Simulation summary

formula  symmetry  system  theory  remark  highest-frequency Γ mode without LO–TO splitting [cm^-1]  lab value
FeCoF4  Cmmm  -  SevenNet-0 (machine-learned potential)  without LO-TO splitting  454  -
GeSi3  P-6m2  +1.5% biaxial strain in the (11-20) plane  PBEsol  without LO-TO splitting  483  Si0.75Ge0.25 (diamond-type random alloy, Fd-3m): highest zone-centre phonon = 502 cm⁻¹ (film, 300 K, Raman scattering)
WGeSi  I4mm  biaxial ε∥ = +1.5%, (001) plane  PBE  without LO-TO splitting  357  -
Co3NiCu2  Cm  -  MACE-MPA-0 (machine-learned potential)  without LO-TO splitting  271  -
LiAgCO3  Pm  -  MACE-MPA-0 (machine-learned potential)  without LO-TO splitting  1493  -
Pb2Hg2SSe3  Pm  -  PET-OMat-S (machine-learned potential)  without LO-TO splitting  199  -
NbW  Cmmm  ε_[010] = -0.75%, uniaxial  PET-OMat-S (machine-learned potential)  without LO-TO splitting  220  -
cubic perovskite KCdF3  -  -  PBEsol+D3(BJ)  without LO-TO splitting  459  -
TaNb2C3  P-3m1  -  SevenNet-0 (machine-learned potential)  without LO-TO splitting  593  -
ScInAl2N4  P4/mmm  -  PET-OMat-S+D3(BJ) (machine-learned potential)  without LO-TO splitting  751  -
CsK  Pm-3m  -  PET-OMat-S (machine-learned potential)  without LO-TO splitting  45  -
Li2TaNbSe6  R3  -  MACE-MPA-0 (machine-learned potential)  without LO-TO splitting  277  -
TiS2  -  sheet, on the lattice of TiSe2  r²SCAN  without LO-TO splitting  355  -
ZnSnPbCl6  P312  -  PBEsol  without LO-TO splitting  261  -
RuAl2  I4/mmm  under uniaxial strain of +2% in the [100] direction, other dimensions fixed  PBE  without LO-TO splitting  432  -
Li4AgF5  I4/mmm  -  PBEsol  without LO-TO splitting  613  -
B2 NiAl  Pm-3m  -0.5% biaxial strain in the (001) plane  MACE-MPA-0 (machine-learned potential)  without LO-TO splitting  278  -
LaScO3  P63/mmc  +3% uniaxial strain along [0001], other dimensions held  PBEsol  without LO-TO splitting  641  -
SnGe  F-43m  external pressure of 2 GPa  MACE-MPA-0 (machine-learned potential)  without LO-TO splitting  209  -
GaB3N2P2  Imm2  biaxial ε∥ = -0.8%, (010) plane  PBE+D3(BJ)  without LO-TO splitting  1234  -
In7Sb5As2  R3m  -  PET-OMAD-S (machine-learned potential)  without LO-TO splitting  206  -
wurtzite GaAs  P63mc  external pressure of 2 GPa  GFN1-xTB (tight binding)  without LO-TO splitting  231  GaAs (P63mc): highest zone-centre phonon = 267 cm⁻¹ (nanostructure, Raman scattering at room temperature)
ReO3-type WO3  -  ε_[001] = -1.5%, uniaxial  SevenNet-l3i5 (machine-learned potential)  without LO-TO splitting  657  -
LiFePO4  R-3  -  PET-OMat-S (machine-learned potential)  not the ground state; without LO-TO splitting  1214  -
vacancy-ordered double perovskite Rb2SnBr6  -  with the lattice vectors of Cs2SnBr6  PBEsol  without LO-TO splitting  206  -
MgGa2P2  R-3m  -  WC  without LO-TO splitting  319  -
TiZrO4  I-4m2  on the lattice of HfZrO4  PBE  without LO-TO splitting  545  unstrained TiZrO4 (alloy, Pbcn): highest zone-centre phonon = 799 cm⁻¹ (Raman spectroscopy)
Ba2TiPbO6  P4/mmm  -  MACE-MPA-0 (machine-learned potential)  without LO-TO splitting  645  -
gamma-InSe  R3m  -  LDA  without LO-TO splitting  230  highest zone-centre phonon = 227 cm⁻¹ (gamma (layered), Raman)
Sr2TiCrO6  P4/mmm  -  SevenNet-0 (machine-learned potential)  without LO-TO splitting  523  -
double perovskite Sr2AlSbO6  -  ε_[110] = +2.25%, uniaxial  PBE  without LO-TO splitting  767  -
Cd2SSe  P3m1  biaxial ε∥ = +3%, (11-20) plane  Stillinger-Weber (force field)  without LO-TO splitting  352  -